| compound | space group | functional | remark | result | measured |
|---|---|---|---|---|---|
| NbSiC2 | P63mc | MACE-MPA-0 (machine-learned potential) | - | elastic stiffness coefficient c44 42.96 GPa | - |
| ordered HgS0.5Se0.5 | No. 186 | PBE | doubtful | elastic stiffness coefficient c44 11.90 GPa; ν (Hill average) 0.366; polycrystalline longitudinal elastic wave velocity vl 2.959 km/s; transverse sound velocity vt of the polycrystalline aggregate 1.360 km/s; ΘD (elastic) 148.7 K | - |
| Ga2CO | P3m1 | MACE-MPA-0 (machine-learned potential) | - | elastic stiffness coefficient c44 40.87 GPa | - |
| AgCuAl2 | R3m | SevenNet-0 (machine-learned potential) | - | elastic stiffness coefficient c44 38.06 GPa; ν (Hill average) 0.370; polycrystalline longitudinal elastic wave velocity vl 4.928 km/s; transverse sound velocity vt of the polycrystalline aggregate 2.237 km/s; ΘD (elastic) 302.1 K | - |
| FePd | R-3m | MEAM (force field) | - | elastic stiffness coefficient c44 30.84 GPa; ν (Hill average) 0.372; polycrystalline longitudinal elastic wave velocity vl 4.862 km/s; transverse sound velocity vt of the polycrystalline aggregate 2.198 km/s; ΘD (elastic) 308.5 K | - |
| ordered Cd0.5Zn0.5O | No. 115 | WC | - | elastic stiffness coefficient c44 33.46 GPa; ν (Hill average) 0.414; polycrystalline longitudinal elastic wave velocity vl 5.027 km/s; transverse sound velocity vt of the polycrystalline aggregate 1.926 km/s; ΘD (elastic) 270.2 K | - |
| HfW2CrN2 | No. 99 | PET-OMat-S (machine-learned potential) | - | elastic stiffness coefficient c44 135.0 GPa; ν (Hill average) 0.285; polycrystalline longitudinal elastic wave velocity vl 5.777 km/s; transverse sound velocity vt of the polycrystalline aggregate 3.170 km/s; ΘD (elastic) 459.5 K | - |
| ordered CdSe0.2Te0.8 | No. 160 | SevenNet-l3i5 (machine-learned potential) | - | elastic stiffness coefficient c44 10.55 GPa; ν (Hill average) 0.347; polycrystalline longitudinal elastic wave velocity vl 3.102 km/s; transverse sound velocity vt of the polycrystalline aggregate 1.500 km/s; ΘD (elastic) 153.3 K | - |
| ordered Ta0.5Nb0.5N | No. 174 | PET-OMAD-S (machine-learned potential) | - | elastic stiffness coefficient c44 189.0 GPa; ν (Hill average) 0.253 | - |
| MoRuN2 | P63/mmc | PET-OMAD-S (machine-learned potential) | - | elastic stiffness coefficient c44 74.58 GPa | - |
| V2Mn | P-3m1 | SevenNet-l3i5 (machine-learned potential) | - | elastic stiffness coefficient c44 45.21 GPa; ν (Hill average) 0.342; polycrystalline longitudinal elastic wave velocity vl 6.116 km/s; transverse sound velocity vt of the polycrystalline aggregate 2.994 km/s; ΘD (elastic) 430.1 K | - |
| MnFe2 | No. 164 | MEAM (force field) | - | elastic stiffness coefficient c44 62.99 GPa; ν (Hill average) 0.277; polycrystalline longitudinal elastic wave velocity vl 5.685 km/s; transverse sound velocity vt of the polycrystalline aggregate 3.159 km/s; ΘD (elastic) 458.6 K | - |
| ordered ZnS0.8Te0.2 | No. 119 | SevenNet-l3i5 (machine-learned potential) | - | elastic stiffness coefficient c44 31.92 GPa | - |
| SrInAs | No. 156 | SevenNet-l3i5 (machine-learned potential) | - | elastic stiffness coefficient c44 13.74 GPa | - |
| Co6NiPtSi8 | R3 | GFN1-xTB (tight binding) | - | elastic stiffness coefficient c44 63.11 GPa; Γ-point frequency of the computational cell's topmost phonon branch 394.3 cm-1; energy of mixing ΔE_mix (reference states: Co3PtSi4 and Co3NiSi4, both in space group R3) -1.871 meV per atom | - |
| 3R-MoS2 | R3m | PET-MAD-S 1.6+D3(BJ) (machine-learned potential) | - | elastic stiffness coefficient c44 16.29 GPa | C44 16.9 GPa (3-layer polytype, Raman interlayer shear modes) |
| Pt6Ta2Si | No. 174 | PET-OMAD-S (machine-learned potential) | - | elastic stiffness coefficient c44 16.14 GPa; Γ-point frequency of the computational cell's topmost phonon branch 262.4 cm-1 | - |
| Pb4Sn4S4Te3Se | No. 160 | PET-OMat-S (machine-learned potential) | - | elastic stiffness coefficient c44 26.09 GPa; Γ-point frequency of the computational cell's topmost phonon branch 171.8 cm-1; energy of mixing ΔE_mix (reference states: PbSnSSe and PbSnSTe, both in space group R3m) 3.638 meV per atom; ν (Hill average) 0.279; polycrystalline longitudinal elastic wave velocity vl 2.930 km/s; transverse sound velocity vt of the polycrystalline aggregate 1.623 km/s | - |
| ordered In0.5Ga0.5Se | No. 160 | PET-MAD-S 1.6+D3(BJ) (machine-learned potential) | - | elastic stiffness coefficient c44 10.37 GPa | - |
| Nb4NiSn | No. 124 | SevenNet-0 (machine-learned potential) | - | elastic stiffness coefficient c44 42.78 GPa; Γ-point frequency of the computational cell's topmost phonon branch 283.8 cm-1; ν (Hill average) 0.422 | - |
| ordered In0.5Ga0.5Sb | No. 156 | SevenNet-l3i5 (machine-learned potential) | - | elastic stiffness coefficient c44 12.09 GPa; ν (Hill average) 0.317; Vickers hardness HV from an empirical formula 2.178 GPa; polycrystalline longitudinal elastic wave velocity vl 3.172 km/s; transverse sound velocity vt of the polycrystalline aggregate 1.642 km/s; ΘD (elastic) 170.2 K | - |
| TaNS | No. 129 | PBEsol | - | elastic stiffness coefficient c44 62.14 GPa; ν (Hill average) 0.347; polycrystalline longitudinal elastic wave velocity vl 5.698 km/s; transverse sound velocity vt of the polycrystalline aggregate 2.757 km/s; ΘD (elastic) 396.8 K | - |
| MnCoNi | No. 156 | MEAM (force field) | - | elastic stiffness coefficient c44 58.82 GPa; ν (Hill average) 0.330; polycrystalline longitudinal elastic wave velocity vl 5.722 km/s; transverse sound velocity vt of the polycrystalline aggregate 2.881 km/s; ΘD (elastic) 427.6 K | - |
| NiCuAl3 | No. 156 | SevenNet-l3i5 (machine-learned potential) | - | elastic stiffness coefficient c44 40.79 GPa | - |